DFT results

With r2SCAN, we obtain for monoclinic InCu2Ga3O6 in C2/m (remark: doubtful: the cell and its end members may not have kept one structure) an energy of mixing from CuGaO2 and InGaO2 in the R-3m structure of 96.04 meV/atom. With HSE06, we obtain for monoclinic SrSnS2 in Cm a calculated band gap of 0.86 eV. Calculations on orthorhombic Sr2BeAs2 in Cmc21 with HSE06 yield a formation energy of -1.01 eV/atom. Calculations on rhombohedral Rb4LiH5 in R-3m with r2SCAN yield a hole mass (harmonic mean over directions) of 1.433 m_e. With r2SCAN, we obtain for tetragonal CeFeGe3 in I4mm (-2% uniaxial deformation along [001]) a mean transverse strain of 0.559 %. Calculations on tetragonal Zr3AgZn2 in P4/mmm with PET-MAD-S 1.6 (machine-learned potential) yield a lowest optical phonon at the zone centre (negative if imaginary) of 81.71 cm⁻¹. Calculations on monoclinic WO3 in P21/c (-2% uniaxial strain along [100]) with PBEsol yield a volume of 13.6 Å³/atom. In the lab, unstrained WO3 (P21/c) shows a volume of 13.22 Å³/atom (diffraction). Calculations on tetragonal MgAg2SiSe4 in I-42m (+1.5% uniaxial deformation along [001]) with PBEsol (remark: without LO-TO splitting) yield a highest zone-center phonon frequency of 405 cm-1. With HSE06, we obtain for tetragonal NbZrCu2 in P4mm a formation energy of 0.03 eV/atom. With r2SCAN+D3(BJ), we obtain for rhombohedral In2N in R-3m a volume of 17.0 Å³/atom. With r2SCAN, we obtain for tetragonal MgGa3 in I4/mmm a resistivity from phonons at 300 K (in the basal plane) of 12.45 μΩ cm, a resistivity from phonons at 300 K (along c) of 13.11 μΩ cm, an electron-phonon coupling constant λ of 1.120 and an electrons' mean free path at 300 K of 6.210 nm. With PBEsol, we obtain for rhombohedral VFeF6 in R-3 (under biaxial strain of +1% in the (0001) plane) a net magnetic moment of 0.38 μB/atom. With PBEsol, we obtain for rhombohedral MgSnO3 in R32 a calculated smallest direct gap of 2.353 eV. With MS-B86bl, we obtain for LuScGe2 in Amm2 (remark: doubtful: it includes the strain energy of another functional's geometry) a formation energy of -0.85 eV/atom. Calculations on Zr6CuSn in Pm-3 with PET-OMat-S (machine-learned potential) (remark: without LO-TO splitting) yield a highest zone-center phonon frequency of 238 cm-1. With PBEsol, we obtain for rhombohedral V3Mo3Si2 in R32 a volume of 13.4 Å³/atom.